Sn2Ge2SeSTe2 (space group Pm, #6), +3% equibiaxial strain in (001)
functional: LDA
remark: doubtful: the gap is so narrow that the bands may be crossed or inverted
theoretical direct gap Eg,dir: 0.212 eV

Al4P3As (space group P-4m2, #115), +2.25% biaxial strain in (001), no Poisson relaxation
functional: mBJ
theoretical direct gap Eg,dir: 2.310 eV

Ga2SeS (space group P3m1, #156)
functional: HSE06@PBE
theoretical direct gap Eg,dir: 1.811 eV

LiNa3S4 (space group P3m1, #156), +1% equibiaxial strain in (0001)
functional: r2SCAN0
theoretical direct gap Eg,dir: 3.369 eV

Mg2GeSiO6 (space group R3, #146), +1% equibiaxial strain in (0001)
functional: PBE+D3(BJ)
theoretical direct gap Eg,dir: 4.469 eV

moschelite (HgI) (space group I4/mmm, #139)
functional: HSE06@PBE
theoretical direct gap Eg,dir: 2.590 eV

GeSi3O8 (space group C2), on the lattice of SnSi3O8
functional: PBEsol
theoretical direct gap Eg,dir: 4.753 eV

HgMgSeTe (space group R3m, #160)
functional: HSE06
theoretical direct gap Eg,dir: 1.022 eV

B1 LiCl, -1.6% strain applied along the [001] axis
functional: HSE06@PBE
theoretical direct gap Eg,dir: 7.911 eV
experiment: unstrained LiCl (NaCl structure, Fm-3m): band gap 9.4 eV

PtSr2SeO6 (space group C2/m, #12)
functional: HSE06@PBE
theoretical direct gap Eg,dir: 3.875 eV

hexagonal BN, at 1.5 GPa
functional: GW (G0W0@LDA)
theoretical direct gap Eg,dir: 4.720 eV
experiment: BN (hexagonal (h-BN), P63/mmc): smallest direct gap 6.45 eV (film, doped, 300 K, photocurrent excitation spectroscopy)

Ge3Si5 (space group P3m1)
functional: HSE06
theoretical direct gap Eg,dir: 1.034 eV

3R-WS2 (space group R3m, #160)
functional: HSE06@PBE
theoretical direct gap Eg,dir: 2.510 eV
experiment: smallest direct gap 2.06 eV (3R, 77 K, A exciton transition energy, exciton binding not added)

antifluorite Li2Te, at 0.5 GPa
functional: B3LYP
theoretical direct gap Eg,dir: 4.583 eV

Ga5PAs4 (space group Cm, #8)
functional: r2SCAN+D4
theoretical direct gap Eg,dir: 1.209 eV
experiment: GaP0.2As0.8 (alloy, F-43m): band gap 1.67 eV (polycrystal, 1e+17 carriers per cm³, 300 K, direct, electroreflectance)

ScLuTa2O8 (space group P2)
functional: PBE
theoretical direct gap Eg,dir: 4.102 eV